Simulation summary

DFT-HSE06 predicts that CdPbSe2 in P3m1, trigonal (under 8 GPa pressure) has a V/N of 28.7 Å3/atom.
SCAN+rVV10 predicts that CrBaF6 in Fm-3m, cubic has a V/N of 21.2 Å3/atom. Experiment gives CrBaF6 (R-3m) a volume of 13.83 Å³/atom (diffraction).
WC gives BiBaO3 in Pm-3m, cubic a V/N of 16.7 Å3/atom. Experimentally, BiBaO3 (C2/m) has a volume of 16.35 Å³/atom (diffraction).
MACE-MPA-0 (machine-learned potential) predicts that PdK2O2 in Cmc21, orthorhombic has a V/N of 17.5 Å3/atom.
DFT-r2SCAN predicts that ordered In0.25Al0.75Sb0.5As0.5 in R3m, rhombohedral has a V/N of 27.4 Å3/atom.
DFT (LDA) predicts that FeTi2F9 in P-3m1, trigonal has a V/N of 13.9 Å3/atom.
SCAN+rVV10 gives SiGe4C3 in I-42m, tetragonal ((100) in-plane biaxial strain of +3%) a V/N of 14.5 Å3/atom.
DFT-PBEsol gives NiFe2 in Immm, orthorhombic ((010) in-plane biaxial strain of +1%) a V/N of 11.1 Å3/atom.
EAM (force field) gives Ni9Pt2Co in P4/mmm, tetragonal (+1.6% [100] uniaxial strain) a V/N of 11.3 Å3/atom.
DFT-PBEsol gives IrCoF6 in P3, trigonal a V/N of 11.7 Å3/atom.
DFT-PBEsol predicts that NbMo2VO8 in P2/m, monoclinic ((100) in-plane biaxial strain of +1%) has a V/N of 10.8 Å3/atom.
SCAN+rVV10 predicts that chalcopyrite CdGeAs2 (under 1 GPa pressure) has a V/N of 24.5 Å3/atom.
DFT-PBEsol gives Ga3Al3Cd2Fe in P-62m, hexagonal a V/N of 17.0 Å3/atom.
r²SCAN+D4 predicts that C15H7Cl2N4O2 in P21/c, monoclinic (under 1 GPa pressure) has a V/N of 10.8 Å3/atom. As measured, C15H7Cl2N4O2 (P21/c) at ambient pressure has a volume of 11.85 Å³/atom (293 K, diffraction).
DFT-PBEsol predicts that MnBPb in P21/m has a V/N of 15.4 Å3/atom.
DFT-r2SCAN gives TaK2Br6 in Fm-3m, cubic (-1.2% [110] uniaxial strain) a V/N of 31.8 Å3/atom.
DFT-r2SCAN predicts that CuGeO3 in P21/c, monoclinic has a V/N of 10.3 Å3/atom. Experiment gives CuGeO3 (Pmma) a volume of 11.98 Å³/atom (diffraction).
DFT-PBEsol gives ordered In0.875Ga0.125Sb in P-4m2, tetragonal (-0.8% [110] uniaxial strain) a V/N of 33.8 Å3/atom.
HSE12s gives Al2Li3La in P6/mmm, hexagonal a V/N of 21.2 Å3/atom.
r²SCAN+rVV10 gives CuIrW in I4mm, tetragonal a V/N of 13.9 Å3/atom.
rSCAN gives AlFeSrSe4 in P4/nbm, tetragonal (under 2 GPa pressure) a V/N of 25.6 Å3/atom.
MACE-MPA-0 (machine-learned potential) predicts that Hf4N3 in R-3m, rhombohedral ((0001) in-plane biaxial strain of -1.5%) has a V/N of 13.1 Å3/atom.
PET-MAD-S 1.6 (machine-learned potential) gives Y3Pd2In3 in P-62m (-1.6% biaxial strain in the (0001) plane) a V/N of 23.1 Å3/atom.
DFT-PBEsol predicts that La2Ba2O5 in P4/mmm, tetragonal has a V/N of 20.0 Å3/atom.